According to PW91, GeSc2Te2S2 [I-4m2] (remark: doubtful: it includes the strain energy of another functional's geometry) has an energy of mixing from GeSc2Te4 and GeSc2S4 in the I-4m2 structure of 125.0 meV/atom.

At the r2SCAN level, the vacancy-ordered double perovskite Rb2PdCl6 (111) surface (22.8 Å slab) shows a surface energy of 0.10 J/m².

At the r2SCAN level, a slab cut parallel to the (111) plane of Ir (roughly 11 angstroms thick) shows a work function of 5.55 eV.

At the PBE level, a neutral Nb vacancy (site 2 of 2) in Nb2WCrN2 [P4mm] (24-atom cell, from the pure elements) shows a formation energy of 3.08 eV.

According to optB86b-vdW, In replacing Mg (In_Mg) in MgAl3B8 (magnesium aluminum boride) [P6/mmm] (1 in every 4 substituted) (remark: doubtful: it includes the strain energy of another functional's geometry) has a substitution energy of 2.75 eV.

At the PBE level, PbSnSe2 (lead tin selenide) [R-3m] shows a lattice constant a of 4.343 Å and a lattice constant c of 21.27 Å.

At the PBE level, B replacing C (B_C) in Zr2CN [R-3m] (B doping level: 25%) shows a density of states within about 0.4 eV of the Fermi level of 0.257 states/eV per atom.

At the AM05 level, Br replacing I (Br_I) in a sheet of YCI (1 in every 8 substituted) shows a work function of 4.30 eV.

At the revPBE level, the Hf6Al2CN (110) surface [C2/m] (9.5 Å slab) (remark: doubtful: it includes the strain energy of another functional's geometry) shows a surface energy of 2.30 J/m².

At the LDA level, the ordered PbS0.6Se0.4 (11-20) surface [R-3m] (4.2 Å slab) shows an ionization potential of 4.99 eV.

According to r2SCAN, VCoSi (vanadium cobalt silicide) [F-43m] has a shear modulus (Hill average) of 118.3 GPa, a Young's modulus (Hill average) of 298.6 GPa, an elastic constant C11 of 356.1 GPa, an elastic constant C12 of 134.9 GPa and an elastic constant C44 of 123.8 GPa.

According to PBE+D3(BJ), an ultrathin sheet of Sb2Te3 [R-3m] (thickness 1 layer) has an ionization potential of 4.89 eV.

According to PBE+D3(BJ), an ultrathin sheet of ordered InTe0.5Se0.5 [R3m] (thickness 1 layer) has a mean electron effective mass of 0.17 electron masses.

According to PBE, Cl replacing S (Cl_S) (next to 1 Mg and 3 Zn) in ordered Mg0.2Zn0.8S0.6Se0.4 [R3m] (Cl doping level: 11.1%) has a lattice constant a of 4.018 Å, a lattice constant c of 48.83 Å, a mean distance from the doped site to its 4 nearest neighbours of 2.673 Å and a change in volume per atom of 2.925 %.

At the PBEsol level, the ordered Mg0.5Zn0.5S0.75Se0.25 (11-20) surface [P3m1] (9.9 Å slab) shows an electron affinity of 3.43 eV.

At the PBEsol level, ordered AlP0.5As0.5 [R3m] shows a mean electron effective mass of 0.31 electron masses.

At the PBE level, S replacing P (S_P) in NaMnP (sodium manganese phosphide) [P4/nmm] (S doping level: 12.5%) shows a density of states within about 0.4 eV of the Fermi level of 0.595 states/eV per atom, a spin polarisation near the Fermi level of -18.63 %, a net spin moment of the cell of 11.18 μB and a largest spin moment on one atom of 1.517 μB.

According to r2SCAN+SOC, the WSi3C4 (11-20) surface [P3m1] (4.7 Å slab) has a density of states within about 0.2 eV of the Fermi level of 0.205 states/eV per atom.

According to HSE06@PBE, an ultrathin sheet of SnSSe [Cm] (thickness 1 layer) (remark: doubtful) has an ionization potential of 6.67 eV.

According to PBE, B1 MgO has a volume of 9.8 Å³ per atom. In experiments on MgO (Fm-3m), the volume is 9.34 Å³/atom (diffraction).

At the PBE level, the (0001) facet of InGaO3 (indium gallium oxide) [R-3] (14.1 Å slab) shows a theoretical smallest direct gap of 1.827 eV. Measurements on bulk InGaO3 (β-Ga2O3 type, C2/m) find a band gap of 3.3 eV (approximate).

According to PBE, a neutral Si vacancy (V_Si) in Pd2Si (palladium silicide) [Pnma] (cell size N_atoms = 24) has a density of states within about 0.4 eV of the Fermi level of 0.292 states/eV per atom.

According to PET-MAD-S 1.6 (machine-learned potential), the (11-20) facet of ZrNbC2 (zirconium niobium carbide) [R-3m] (8.1 Å slab) has a surface energy of 3.42 J/m².

According to PBE, the (11-20) facet of Sc2Al intermetallic [P6_3/mmc] (12.2 Å slab) has a surface energy of 1.27 J/m².

At the PBEsol level, Te replacing Br (Te_Br) in SbSeBr [Pnma] (1 in every 8 substituted) (remark: doubtful: the moment doesn't fit the electron count, so bands are partly filled on this k-mesh) shows a theoretical widest gap near the Fermi level of 0.752 eV and a theoretical gap between filled and empty levels of 0.000 eV. Experiment gives undoped SbSeBr (SbSI type, Pnma) a band gap of 1.84 eV.

At the PBEsol level, the ordered Mg0.25Zn0.75S (11-20) surface [P3m1] (5.7 Å slab) shows a surface energy of 0.53 J/m².

According to PBE+D3(BJ), Cl replacing Se (Cl_Se) (site 1 of 4) in SiSe2 [P2_1/c] (Cl doping level: 3.12%) (remark: doubtful) has a theoretical widest gap near the Fermi level of 0.742 eV. In the lab, undoped SiSe2 (phase not stated) shows a band gap of 2.4 eV.

At the PBE level, GeSiCSn [R3m] shows a formation energy of 0.37 eV per atom.

According to LDA, a slab cut parallel to the (001) plane of TiSi (titanium silicide) (approx. thickness 10 Å, C instead of the outermost Si) has a density of states within about 0.2 eV of the Fermi level of 0.741 states/eV per atom.

At the LDA level, the (010) surface of Li2CrO3 [Cc] (4.2 Å film) shows a largest spin moment on one atom of 1.776 μB.

At the PBEsol level, the (11-20) surface of Zn4SSeTe2 [P3m1] (10.2 Å film) shows a theoretical band gap of 1.70 eV.

At the LAK level, a neutral Cd self-interstitial (Cd_i) in thiogallate-type CdAl2Se4 (35-atom cell, μi = μi(pure element)) (remark: doubtful: it includes the strain energy of another functional's geometry) shows a formation energy of 3.91 eV.